Calculated properties

1. β-NiMn: GGA-PBE cell volume per atom 12.4 Å³/atom [expt.: volume 13.23 Å³/atom (diffraction)]
2. rutile titanium dioxide, sheared by +1.5% between the [100] and [001] axes: GGA-PBEsol orientationally averaged effective hole mass (harmonic average) 2.952 m_e, strain energy 0.873 meV per atom, stress in shear 1.795 GPa [expt.: unstrained TiO2 (anatase, I41/amd): hole mass 0.8 m_e (298 K)]
3. AsTe in P63/mmc, started as wurtzite: GGA-PBE ⟨vF⟩ 5.498 10⁵ m/s, relative energy (rocksalt phase = 0) 171.2 meV per atom
4. monoclinic ordered W0.375Mo0.625 in C2: EAM (force field) isotropic shear modulus μ (Hill approximation) 137.0 GPa, Young's modulus (Voigt–Reuss–Hill average) 354.3 GPa, isotropic Poisson ratio (VRH) 0.293, isotropic aggregate VP 5.872 km/s, transverse sound velocity vt of the polycrystalline aggregate 3.177 km/s, Debye temperature (elastic) 420.9 K
5. orthorhombic perovskite sodium antimonate: GGA-PBEsol cell volume per atom 11.5 Å³/atom [expt.: volume 11.21 Å³/atom (diffraction)]
6. rhombohedral silicon carbide in R-3m: GGA-PBE unit cell dimension a 3.097 Å, length of lattice vector c 16.02 Å, volumetric mass density 3.002 g/cm³, average nearest-neighbor distance 1.762 Å [expt.: SiC (phase not stated): density 3.16 g/cm³]
7. rhombohedral B1 Cu1 S2 in R3m: LDA calculated Eg (direct) 0.267 eV [expt.: B1 Cu1 S2 (I-42d): band gap 3.61 eV (powder, UV-Vis diffuse reflectance)]
8. hexagonal ordered W0.5Mo0.5Se2 in P-6m2: rev-vdW-DF2 calculated Eg 0.85 eV [expt.: W0.5Mo0.5Se2 (monolayer, P63/mmc): optical gap 1.65 eV (monolayer, 12 K, photoluminescence)]
9. monoclinic Mg1 O6 Zn5 in Cm, biaxially strained by -1.2% in the (001) plane: GGA-PBE cell volume per atom 12.2 Å³/atom
10. trigonal ordered In0.5Ga0.5N in P3m1: GFN1-xTB (tight binding) (remark: without LO-TO splitting) maximum zone-center phonon frequency (no LO-TO splitting) 465 cm^-1
11. Ge2Ga2Se5 in P-3m1: r²SCAN near-Fermi-level density of states (DOS, window half-width ≈ 0.2 eV) 0.132 states/eV per atom
12. CsCl-type MgAg, biaxially strained by +1.5% in the (111) plane: SevenNet-0 (machine-learned potential) cell volume per atom 19.0 Å³/atom [expt.: unstrained MgAg (Pm-3m): volume 17.64 Å³/atom (diffraction)]
13. Ge3N4 in P31c, -1% biaxial strain in the (0001) plane: LDA calculated Eg (direct) 2.668 eV
14. wurtzite aluminum nitride in P63mc: GGA-PBE Debye temperature (elastic) 925.9 K [expt.: Debye temperature 966 K (single crystal, from elastic constants, average of measured single-crystal elastic constants)]
15. cubic perovskite potassium tin iodide: GGA-PBE formation energy per atom -0.96 eV atom⁻¹
16. monoclinic Mg1 O2 Sn1 in P21/m, sheared by +1.2% between the [001] and [010] axes: HSE06@PBE calculated Eg 2.58 eV